NdLuSc2O6 [P21/m] | r2SCAN meta-GGA (remark: 4f moments left out) | net moment: 0.00 μB/atom
CaPo [Fm-3m, cubic] | r²SCAN+rVV10 | density: 6.02 g/cm³ | energy above competing phases: -429 meV/atom | cohesive energy: 3.96 eV/atom; vs measured: density 6.04 g/cm³ (halite type)
Pb2GeTa4O13 [P2_1, monoclinic], temperature: 300 | DFT (PBEsol) | lattice thermal conductivity along c at 300 K by the Boltzmann equation in PBEsol: 1.11 W/(m K)
NaCuAl2Te4 [C2, monoclinic] | DD-RSH-CAM with spin-orbit coupling | theoretical excess of the least direct gap over the band gap by DD-RSH-CAM: 0.00 eV
CdNiPtO4 [Imma, orthorhombic], temperature: 300, grain: 50 | Boltzmann equation in PET-OMat, on a structure that the potential relaxed and DFT didn't | mean lattice thermal conductivity at 300 K by the Boltzmann equation in a learned potential: 15.55 W/(m K) | lattice thermal conductivity in its best direction at 300 K by the Boltzmann equation in a learned potential: 19.92 W/(m K) | lattice thermal conductivity in its worst direction at 300 K by the Boltzmann equation in a learned potential: 12.88 W/(m K) | ratio of the best direction's lattice thermal conductivity to the worst's at 300 K by the Boltzmann equation in a learned potential: 1.55 | mean lattice thermal conductivity with one isotope of each element at 300 K by the Boltzmann equation in a learned potential: 15.87 W/(m K) | mean width of the phonons, as a share of their frequency, at 300 K by the Boltzmann equation in a learned potential: 1.01 %
PbBi6O12 [P-1, triclinic] | r2SCAN meta-GGA | shear modulus: 28 GPa | Young's modulus: 74 GPa
LiIn3AlAs3Se2 [Imm2, orthorhombic], bands: hse06, direction: fastest, kelvin: 300, field: 100, length: 50 | ensemble Monte Carlo (on r²SCAN's valleys corrected by HSE06) | mean velocity of electrons over their first 50 nm at 100 kV/cm: 4.34 10⁷ cm/s | electron mobility along the field by Monte Carlo: 2400 cm²/(V s)
ThN2 [I4/mmm, tetragonal] | HSE06 hybrid DFT | theoretical band gap: 0.00 eV
Mg2Fe3GeSi2N8 [P1, triclinic] | r²SCAN+DMFT at 600 K with a fixed double counting, paramagnetic, with an assumed rate for phonons (remark: sensitive to the assumed scattering) | paramagnet's Seebeck coefficient at 600 K by DMFT: -15 μV/K
ScTi4Si2N8 [R-3m] | r2SCAN meta-GGA | volume: 10.1 Å³/atom
HgCd2SeS2 [Cmc2_1, orthorhombic] | AMSET without the carriers' screening of phonons (r²SCAN's bands fitted to HSE06's, with spin-orbit coupling) | mobility of holes at 600 K by AMSET: 5 cm²/(V s) | peak power factor with holes at 600 K by AMSET: 8.1 μW/(cm K²) | Seebeck coefficient with 10¹⁹ holes per cm³ at 600 K by AMSET: 440 μV/K | peak figure of merit with holes at 600 K for an assumed lattice: 0.32 | mobility of holes at 600 K by AMSET along the second-best axis: 6 cm²/(V s) | rate at which polar phonons scatter holes in the pure crystal at 600 K: 268.2 per ps
perovskite-type CdGeO3 | r2SCAN meta-GGA | volume: 10.3 Å³/atom; vs measured: CdGeO3 (C2/c): volume 13.41 Å³/atom (diffraction)
PbTiS3 [Pnma, orthorhombic] | r2SCAN meta-GGA | density: 5.28 g/cm³ | energy above competing phases: 14 meV/atom | cohesive energy: 4.42 eV/atom; vs measured: PbTiS3 (tetragonal): density 5.6 g/cm³ (experimental density)
Ta4ZnGaC [F-43m], (211) surface | r2SCAN meta-GGA | surface energy: 2.57 J/m2
Li4C4Bi [R-3m, rhombohedral] | DFT (PBEsol) | bulk modulus: 68 GPa
SrFe2O4 [Pnma, orthorhombic] | r²SCAN+U | lowest optical vibration at Γ: 84 cm⁻¹